Compound  Space group  System  Functional  Remark  Heat of formation [eV atom⁻¹]  experimental value
BaCaSb4O12  P-31m, no. 162  -  r2SCAN meta-GGA  doubtful: it includes the strain energy of another functional's geometry  -2.13  -
orthorhombic tridymite (silicon dioxide)  C2221, no. 20  -  r2SCAN+D4  doubtful: it includes the strain energy of another functional's geometry  -3.06  SiO2 (P3221): formation enthalpy = -910.6 kJ/mol (298.15 K, CODATA key value)
HfV  P-6m2, no. 187  -  DFT (PBE)  doubtful: it includes the strain energy of another functional's geometry  0.38  -
Tl2SnSe3  P-1  -  DFT (PBEsol)  -  -0.34  -
MoRhNi2  P3m1  -  DFT (PBE)  doubtful: it includes the strain energy of another functional's geometry  0.06  -
YAsTeSe  R3m, no. 160  -  DFT (PBEsol)  -  -0.64  -
vanadium(II) selenide  Fm-3m, no. 225  started as R-3m  DFT (PBEsol)  not the ground state  -0.31  -
rock-salt lanthanum mononitride  Fm-3m, no. 225  -  PBEsol+SOC  doubtful: it includes the strain energy of another functional's geometry  -1.40  formation enthalpy = -72 kcal/mol (298 K)
TaZrCN  R3m, no. 160  -  PET-OMAD-S (machine-learned potential)  -  -1.27  -
MoRe6Co  P-6m2, no. 187  -  SCAN  doubtful: it includes the strain energy of another functional's geometry  0.10  -
SiGe3  P3m1  -  DFT-LDA  -  0.03  -
K2TaNbO6  P4mm, no. 99  -  r2SCAN meta-GGA  -  -2.85  -
scandium orthoaluminate  R-3c, no. 167  -  PW91  doubtful: it includes the strain energy of another functional's geometry  -3.31  -
HfTaSnO6  Imm2, no. 44  -  LAK  doubtful: it includes the strain energy of another functional's geometry  -2.78  -
In2GaAs3  Cc, no. 9  -  SevenNet-0 (machine-learned potential)  -  -0.26  -
HfSn2N4  Pm, no. 6  -  DFT (PBEsol)  doubtful  -0.36  -
MgIn2N2F2  F-43m, no. 216  -  SCAN  doubtful: it includes the strain energy of another functional's geometry  -1.10  -
AgInSn  I4mm  -  MACE-MPA-0 (machine-learned potential)  -  0.02  -
NbMoSe3S  P3m1, no. 156  -  PET-OMat-S (machine-learned potential)  doubtful: it includes the strain energy of another functional's geometry  -0.76  -
HfPbCSn  P3m1, no. 156  -  r2SCAN meta-GGA  -  0.65  -
AgNiSn2  P-3m1, no. 164  -  r2SCAN meta-GGA  doubtful: it includes the strain energy of another functional's geometry  -0.07  -
Sn4C3Ge  P3m1  -  DFT-LDA  doubtful: it includes the strain energy of another functional's geometry  0.79  -
Y2PbZrO6  R32, no. 155  -  DFT (PBE)  doubtful: it includes the strain energy of another functional's geometry  -2.74  -
CsPbIClBr  Pmmm  -  DFT (PBEsol)  -  -1.37  -
defect chalcopyrite mercury selenogallate  I-4, no. 82  -  PW91  -  -0.62  -
AuZn3  Pm-3m, no. 221  -  MACE-MPA-0 (machine-learned potential)  -  -0.12  AuZn3 (Pm-3n): formation enthalpy = -93.8 kJ/mol, or -0.243 eV/atom (298 K)
BaTiIr6Si4  P6/mmm  -  SCAN  doubtful: it includes the strain energy of another functional's geometry  -0.58  -
PbZrO3  P4mm  -  DFT (PBEsol)  -  -2.56  -
MnVS4  Cmmm  -  MACE-MPA-0 (machine-learned potential)  -  -0.58  -
TiMoN2  Cc, no. 9  -  DFT (PBEsol)  -  -1.21  -
AlGa3O6  Cm  -  MACE-MPA-0 (machine-learned potential)  -  -2.30  -
GeSnS3Se  P3m1  -  PET-OMAD-S+D3(BJ) (machine-learned potential)  -  -0.41  -